{"compound": "monoclinic TiNi6Al3", "space_group": "P21/m, monoclinic", "method": "DFT-r2SCAN", "EFG Vzz (Ti) [×10²¹ V/m²]": 1.21, "ηQ(Ti)": 0.11, "modulus of the titanium nuclear quadrupole coupling e²Qq/h [MHz]": 7.24, "highest-frequency Ti NQR line [MHz]": 1.55}
{"compound": "orthorhombic Sc2S2ICl", "space_group": "Pmm2, orthorhombic", "method": "r2SCAN+rVV10", "EFG Vzz (I) [×10²¹ V/m²]": -15.9, "ηQ(I)": 0.27, "modulus of the iodine nuclear quadrupole coupling e²Qq/h [MHz]": 264, "highest-frequency I NQR line [MHz]": 78.0, "EFG Vzz (Cl) [×10²¹ V/m²]": -4.81, "ηQ(Cl)": 0.88}
{"compound": "orthorhombic Nd2Co2SiC", "space_group": "Immm, orthorhombic", "method": "DFT-r2SCAN", "EFG Vzz (Co) [×10²¹ V/m²]": -5.41, "ηQ(Co)": 0.57, "modulus of the cobalt nuclear quadrupole coupling e²Qq/h [MHz]": 54.9, "highest-frequency Co NQR line [MHz]": 11.4, "EFG Vzz (Si) [×10²¹ V/m²]": -4.70, "ηQ(Si)": 0.79}
{"compound": "orthorhombic Y2Sc3Ge4", "space_group": "Pnma, orthorhombic", "method": "DFT-r2SCAN", "EFG Vzz (Y) [×10²¹ V/m²]": -1.94, "ηQ(Y)": 0.72}
{"compound": "orthorhombic CsLaCdSe3", "space_group": "Cmcm, orthorhombic", "method": "r2SCAN+rVV10", "EFG Vzz (Cs) [×10²¹ V/m²]": 2.72, "ηQ(Cs)": 0.34, "modulus of the cesium nuclear quadrupole coupling e²Qq/h [MHz]": 0.226, "highest-frequency Cs NQR line [MHz]": 0.048, "EFG Vzz (La) [×10²¹ V/m²]": 4.75, "ηQ(La)": 0.92}
{"compound": "tetragonal LaAlO3", "space_group": "I4/mcm, tetragonal", "method": "DFT-r2SCAN", "EFG Vzz (La) [×10²¹ V/m²]": -4.43, "ηQ(La)": 0.00, "modulus of the lanthanum nuclear quadrupole coupling e²Qq/h [MHz]": 22.1, "highest-frequency La NQR line [MHz]": 4.73, "EFG Vzz (Al) [×10²¹ V/m²]": 0.00, "experiment": "LaAlO3 (R-3c): quadrupole coupling 7.1 MHz (for La, give or take 0.4, for ¹³⁹La, by nuclear magnetic resonance, on a powder)"}
{"compound": "tetragonal Ti4AgIn5", "space_group": "P4/mmm, tetragonal", "method": "DFT-r2SCAN", "EFG Vzz (Ag) [×10²¹ V/m²]": 1.48, "ηQ(Ag)": 0.00}
{"compound": "K2TbIO6", "space_group": "Fm-3m", "method": "DFT-r2SCAN", "EFG Vzz (K) [×10²¹ V/m²]": 0.00, "EFG Vzz (Tb) [×10²¹ V/m²]": 0.00, "EFG Vzz (I) [×10²¹ V/m²]": 0.00, "EFG Vzz (O) [×10²¹ V/m²]": 14.4, "ηQ(O)": 0.00, "modulus of the oxygen nuclear quadrupole coupling e²Qq/h [MHz]": 8.91}
{"compound": "monoclinic Ca2ScIrO6", "space_group": "C2/m, monoclinic", "method": "DFT-r2SCAN", "EFG Vzz (Ca) [×10²¹ V/m²]": -2.37, "ηQ(Ca)": 0.40, "modulus of the calcium nuclear quadrupole coupling e²Qq/h [MHz]": 2.34, "highest-frequency Ca NQR line [MHz]": 0.492, "EFG Vzz (Sc) [×10²¹ V/m²]": -1.05, "ηQ(Sc)": 0.68}
{"compound": "rhombohedral Y2Pt6CuB", "space_group": "R-3m, rhombohedral", "method": "DFT-r2SCAN", "EFG Vzz (Y) [×10²¹ V/m²]": 3.78, "ηQ(Y)": 0.00, "EFG Vzz (Cu) [×10²¹ V/m²]": -6.44, "ηQ(Cu)": 0.00, "modulus of the copper nuclear quadrupole coupling e²Qq/h [MHz]": 34.3, "highest-frequency Cu NQR line [MHz]": 17.1}
{"compound": "monoclinic TiV4Mo", "space_group": "P21/m, monoclinic", "method": "DFT-r2SCAN", "EFG Vzz (Ti) [×10²¹ V/m²]": -2.48, "ηQ(Ti)": 0.11, "modulus of the titanium nuclear quadrupole coupling e²Qq/h [MHz]": 14.8, "highest-frequency Ti NQR line [MHz]": 3.17, "EFG Vzz (Mo) [×10²¹ V/m²]": -2.02, "ηQ(Mo)": 0.68}
{"compound": "Sr3Pu2HfAs6", "space_group": "C2/m", "method": "r2SCAN+rVV10", "EFG Vzz (Hf) [×10²¹ V/m²]": -0.83, "ηQ(Hf)": 0.46, "modulus of the hafnium nuclear quadrupole coupling e²Qq/h [MHz]": 67.8, "highest-frequency Hf NQR line [MHz]": 14.2}
{"compound": "hexagonal LuAgPb", "space_group": "P-62m, hexagonal", "method": "DFT-r2SCAN", "EFG Vzz (Lu) [×10²¹ V/m²]": -7.12, "ηQ(Lu)": 0.99, "modulus of the lutetium nuclear quadrupole coupling e²Qq/h [MHz]": 601, "highest-frequency Lu NQR line [MHz]": 115, "EFG Vzz (Ag) [×10²¹ V/m²]": -0.69, "ηQ(Ag)": 0.49}
{"compound": "trigonal Sr3MnHf2O9", "space_group": "P-3m1, trigonal", "method": "r2SCAN+U", "EFG Vzz (Mn) [×10²¹ V/m²]": 0.156, "ηQ(Mn)": 0.12, "modulus of the manganese nuclear quadrupole coupling e²Qq/h [MHz]": 1.24, "highest-frequency Mn NQR line [MHz]": 0.372, "EFG Vzz (Hf) [×10²¹ V/m²]": -1.69, "ηQ(Hf)": 0.00}
{"compound": "monoclinic RbCeSiS4", "space_group": "P21, monoclinic", "method": "r2SCAN+rVV10", "EFG Vzz (Rb) [×10²¹ V/m²]": 2.63, "ηQ(Rb)": 0.46, "modulus of the rubidium nuclear quadrupole coupling e²Qq/h [MHz]": 8.48, "highest-frequency Rb NQR line [MHz]": 4.39, "EFG Vzz (Si) [×10²¹ V/m²]": -1.09, "ηQ(Si)": 0.43}
{"compound": "tetragonal CaYGa4", "space_group": "I-4m2, tetragonal", "method": "DFT-r2SCAN", "EFG Vzz (Ca) [×10²¹ V/m²]": -0.17, "ηQ(Ca)": 0.00, "modulus of the calcium nuclear quadrupole coupling e²Qq/h [MHz]": 0.172, "highest-frequency Ca NQR line [MHz]": 0.037, "EFG Vzz (Y) [×10²¹ V/m²]": -0.35, "ηQ(Y)": 0.00}